Computed values

| Formula | Space group | System | Functional | Remark | Result | experiment |
|---|---|---|---|---|---|---|
| tetragonal ZrS | P4/nmm, no. 129 | ε_biax = +2% in the (100) plane | LDA | - | electronic density of states near the Fermi level (within about 0.2 eV) 0.590 states/eV per atom; mean magnitude of the group velocity on the Fermi surface 5.394 10⁵ m/s; energy difference ΔE with respect to the unstrained lattice 7.896 meV per atom; direction-averaged in-plane stress σip (positive for tension) 3.038 GPa | - |
| galena (PbS) | - | - | WC | - | calculated E_gap 0.2 eV | band gap 0.4 eV (298 K) |
| trigonal Hf3SnS8 | P-3m1, no. 164 | ε_biax = +2% in the (0001) plane | PBE+D3(BJ) | - | cell length a 3.687 angstrom; c-axis lattice parameter 22.87 angstrom; theoretical density 5.616 g/cc; nearest-neighbor distance averaged over all atoms 2.563 angstrom; minimum first-shell distance around S 2.555 angstrom; longest S bond length in the first coordination shell 2.587 angstrom | - |
| monoclinic Co7Cu | C2/m, no. 12 | uniaxially strained by +0.5% along [001] | PBEsol | - | cell volume per atom 11 Å3/atom | - |
| trigonal CaMg2PBi | P3m1, no. 156 | - | LAK | - | cell volume per atom 26 Å3/atom | - |
| orthorhombic HfZrO4 | Pmmn, no. 59 | uniaxially strained by +2% along [010] | BLYP | - | energy difference ΔE with respect to the unstrained lattice 2.529 meV per atom; uniaxial tensile stress (negative in compression) 3.565 GPa | - |
| SnGe | P3m1 | +2% biaxial strain in the (0001) plane | LDA | - | cell volume per atom 29 Å3/atom | - |
| L21 LaAg2In | - | ε_biax = -1.5% in the (110) plane | r²SCAN | - | electronic density of states near the Fermi level (within about 0.2 eV) 0.370 states/eV per atom; mean magnitude of the group velocity on the Fermi surface 6.420 10⁵ m/s; energy difference ΔE with respect to the unstrained lattice 3.349 meV per atom; direction-averaged in-plane stress σip (positive for tension) -1.560 GPa | - |
| rocksalt SrTe | - | uniaxially strained by -2.4% along [001] | PBE | - | static εr 12 | - |
| 2H-SiC | - | - | PBEsol | - | calculated lowest direct bandgap 3.848 eV | SiC (3C, F-43m): smallest direct gap 6.0 eV (298 K) |
| SrPbHfTiO6 | Pmm2 | -3.6% uniaxial strain along [100], other dimensions held | PBEsol | - | orientationally averaged effective hole mass (harmonic average) 0.496 mₑ; uniaxial tensile stress (negative in compression) -11.08 GPa | - |
| cuprite-type Ag2O | Pn-3m, no. 224 | - | GW (G0W0@PBE) | - | calculated lowest direct bandgap 1.016 eV | band gap 1.2 eV (300 K) |
| FeB-type TiSi | Pnma, no. 62 | uniaxially strained by -1% along [010] | PET-OMat-S (machine-learned potential) | - | lowest zone-centre optic mode frequency (negative when imaginary) 167.5 cm⁻¹ | - |
| rhombohedral CaIn2ZrO6 | R32, no. 155 | in the unit cell of PbIn2ZrO6 | r²SCAN | - | calculated E_gap 3.1 eV | - |
| trigonal WSn3Se8 | P-3m1, no. 164 | - | HSE06 | - | calculated E_gap 0.0 eV | - |
| Si4GeCSn2 | Pm | - | PBEsol | - | lowest zone-centre optic mode frequency (negative when imaginary) 49.20 cm⁻¹ | - |
| Pd5InAs | P4/mmm | +2% biaxial strain in the (001) plane, other dimensions held | PBE | - | nearest-neighbor distance averaged over all atoms 2.654 angstrom; minimum first-shell distance around As 2.553 angstrom; longest As bond length in the first coordination shell 2.553 angstrom | - |
| tetragonal Sr2CdWS6 | I4/m, no. 87 | - | PBEsol | - | cell length a 6.590 angstrom; c-axis lattice parameter 10.27 angstrom; theoretical density 4.942 g/cc; nearest-neighbor distance averaged over all atoms 2.516 angstrom | - |
| Nb | Im-3m | - | MACE-MPA-0 (machine-learned potential) | - | cell volume per atom 18 Å3/atom | volume 18.07 Å³/atom (diffraction) |
| orthorhombic Sn9Si3O16 | C222, no. 21 | - | MACE-MPA-0 (machine-learned potential) | - | cell volume per atom 15 Å3/atom | - |
| zincblende BeSe | F-43m, no. 216 | +2% strain along [110], no Poisson relaxation | GW (G0W0@PBEsol) | - | calculated lowest direct bandgap 5.480 eV | unstrained BeSe (zincblende, F-43m): smallest direct gap 5.5 eV (direct gap at zone centre) |
| orthorhombic CaSrZr2O6 | Cmmm, no. 65 | - | PBEsol | without LO-TO splitting | highest phonon wavenumber at q = 0 (without LO–TO splitting) 759 cm⁻¹ | - |
| WMo3S8 | Pmm2 | +2.4% biaxial strain in the (010) plane | PBE+D3(BJ) | - | calculated lowest direct bandgap 1.193 eV | - |
| tetragonal Ga2AlAs3 | I-4m2, no. 119 | ε_biax = +3% in the (001) plane | r²SCAN | - | energy difference ΔE with respect to the unstrained lattice 14.79 meV per atom; direction-averaged in-plane stress σip (positive for tension) 3.331 GPa | - |